GaAl2BP4 (#25)
functional: PBEsol on HSE06 bands + SOC
electron mobility (directional average, 300 K): 408.1 cm²/Vs
μh (300 K, directional average): 339.8 cm²/Vs

TaPO5 (P4/nmm)
functional: HSE06
enthalpy of formation: -2.73 eV per atom

ScGaAlN3 (#44), ε = +1.5% along [010], all other strain components zero
functional: revPBE0
computed Eg: 3.70 eV

beta-HgS (F-43m), +0.5% uniaxial strain along [001]
functional: HSEsol
computed Eg: 0.33 eV
experiment: HgS (F-43m): optical gap = 0.54 eV (film, absorption edge from transmission and reflection)

LaNiCuSi2 (#119), lattice parameters set to ZrNiCuSi2 values
functional: HSE06
near-Fermi-level density of states (DOS, window half-width ≈ 0.2 eV): 0.392 states/eV per atom

HgPb3STe3 (#160)
functional: PET-OMAD-S+D3(BJ) (machine-learned potential)
atomic volume: 38.2 Å³/atom

ScGeTe3 (P-31m)
functional: LDA
remark: doubtful: the gap is so narrow that the bands may be crossed or inverted
computed Eg: 0.07 eV

In3B2P2Sb3 (#160)
functional: PBEsol
lowest q = 0 optical phonon frequency ν_opt (minus sign if imaginary): 19.33 cm^-1

rhombohedral ScCuO2, -2.4% strain applied along the [1-100] axis
functional: r2SCAN
atomic volume: 12.5 Å³/atom
experiment: unstrained ScCuO2 (R-3m): volume = 12.75 Å³/atom (diffraction)

Al2PAsO8 (#65)
functional: PBEsol
static dielectric constant κ: 12.4

Na4BaBi2 (R-3m)
functional: evGW@r2SCAN
computed Eg (direct): 0.984 eV

Zn5S3SeTe (#160)
functional: PET-OMat-S (machine-learned potential)
lowest q = 0 optical phonon frequency ν_opt (minus sign if imaginary): 34.39 cm^-1